HSE06 hybrid DFT gives intermetallic TaRh₂Al (P4/mmm, No. 123) a calculated bandgap energy of 0.00 eV.
HSE06 hybrid DFT gives a (100) slab of GdFeO3-type BiMnO₃ (8.4 Å film) a calculated bandgap energy of 1.46 eV. When bulk BiMnO3 (monoclinic distorted perovskite, C2/c) is measured, the band gap is 0.9 eV (powder, soft X-ray emission and absorption).
HSE06+D3 predicts that a 2D sheet of BiSiTe₃ (R3̄, No. 148) (2 layers) has a calculated bandgap energy of 1.65 eV. Experimentally, bulk BiSiTe3 (R-3) has a band gap of 0.25 eV (infrared absorption edge).
HISS+SOC gives a (010) slab of F₆Ge₂Pb (C2/m, No. 12) (10.4 Å film) a calculated bandgap energy of 4.78 eV.
vdW-DF3-opt1 gives intermetallic Ca₃ZrPd₄ (P4/mmm, No. 123) a calculated bandgap energy of 0.00 eV.
HSE06 hybrid DFT gives the (11-20) surface of Nb2CN (P-6m2) (4.5 Å film) a calculated bandgap energy of 0.00 eV.
HISS+SOC gives a (110) slab of intermetallic VRuRhZn (F4̄3m, No. 216) (8.4 Å film) a calculated bandgap energy of 0.00 eV.
HSEsol predicts that a (112̄0) slab of intermetallic BaIr (R3̄m, No. 166) (8.7 Å film) has a calculated bandgap energy of 0.00 eV.
DFT-LDA predicts that a (010) slab of ordered Mg₀.₂Zn₀.₈Se₀.₈Te₀.₂ (Imm2, No. 44) (6.1 Å film) has a calculated bandgap energy of 1.60 eV.
r2SCAN+D3(BJ) predicts that a (112̄0) slab of RbLiSnCl₆ (rubidium lithium tin chloride) (P312, No. 149) (9.7 Å film) has a calculated bandgap energy of 1.78 eV.
r2SCAN meta-GGA gives the (100) surface of Ti2BN (Cmcm) (4.7 Å film) a calculated bandgap energy of 0.00 eV.
HSE06 hybrid DFT predicts that EuFSbZn (P4/nmm, No. 129) (remark: doubtful) has a calculated bandgap energy of 0.42 eV.
r2SCAN+SOC predicts that a (110) slab of intermetallic Rh₄Pt (I4/m, No. 87) (8.5 Å film) has a calculated bandgap energy of 0.00 eV.
HSE06@PBE predicts that Ba₃NbO₉SrTa (P3m1, No. 156) has a calculated bandgap energy of 5.09 eV.
HSE06 hybrid DFT gives a (112̄0) slab of 2H-BaNiO₃ (8.4 Å film) a calculated bandgap energy of 2.77 eV.
r2SCAN+rVV10 gives CaCuO₂ (calcium copper oxide) (Cmmm, No. 65) a calculated bandgap energy of 0.00 eV. In experiments on CaCuO2 (P4/mmm), the band gap is 1.5 eV.
B1WC predicts that ScGa₂InO₆ (scandium gallium indium oxide) (C2/c, No. 15) has a calculated bandgap energy of 3.84 eV.
DFT-LDA gives Pt₃S₄SeTe (R3, No. 146) (remark: doubtful: the gap is so narrow that the bands may be crossed or inverted) a calculated bandgap energy of 0.14 eV.
HISS predicts that a (112̄0) slab of Mn₂ZnC (manganese zinc carbide) (R3̄m, No. 166) (4.2 Å film) has a calculated bandgap energy of 0.00 eV.
HSE06 hybrid DFT gives ilmenite FeO₃Ti (R3̄, No. 148) a calculated bandgap energy of 1.90 eV.
HSE06 hybrid DFT gives the (010) surface of InAlTe3 (Cc) (19.3 Å film) a calculated bandgap energy of 1.47 eV.
DFT (PBEsol) predicts that a (100) slab of MgNiSi (magnesium nickel silicide) (P4/nmm, No. 129) (7.7 Å film) has a calculated bandgap energy of 0.00 eV.
HSE03 predicts that NpSb (Fm-3m) has a calculated bandgap energy of 0.00 eV.
HSE06@PBE predicts that a (112̄0) slab of ordered Cd₀.₅Hg₀.₅S (R3m, No. 160) (6.2 Å film) has a calculated bandgap energy of 2.14 eV.
DFT (PBEsol) predicts that a (112̄0) slab of NaSmTe₂ (sodium samarium telluride) (R3̄m, No. 166) (4.5 Å film) has a calculated bandgap energy of 0.00 eV.
r2SCAN meta-GGA gives a film with its surfaces parallel to the (101̄0) planes of intermetallic Mg₃RhCu₂In₃ (about 13 Å thick (on the ordered crystal's own axes), with Ga for the outermost In) a calculated bandgap energy of 0.00 eV.
HSE06 hybrid DFT predicts that a (101̄1) slab of WN₂ (tungsten nitride) (P6₄22, No. 181) (11.9 Å film) has a calculated bandgap energy of 0.55 eV.
DFT (PBEsol) gives a (110) slab of intermetallic Fe₆Co (I4/mmm, No. 139) (9.9 Å film) a calculated bandgap energy of 0.00 eV.
HISS gives a (0001) slab of intermetallic La₃Co₃Bi (P6₃/m, No. 176) (10.6 Å film) a calculated bandgap energy of 0.00 eV.
DFT-LDA predicts that a film with its surfaces parallel to the (110) planes of TiNbO₄ (titanium niobium oxide) (about 7 Å thick ({100} on the underlying tetragonal axes), with Se for the outermost O) has a calculated bandgap energy of 0.00 eV.
HSEsol gives a (100) slab of LuCoH₃ (lutetium cobalt hydride) (Cmcm, No. 63) (7.1 Å film) a calculated bandgap energy of 0.75 eV.
HSEsol predicts that ordered Cd₀.₆Zn₀.₄S₀.₄Se₀.₆ (R3m, No. 160) has a calculated bandgap energy of 1.46 eV.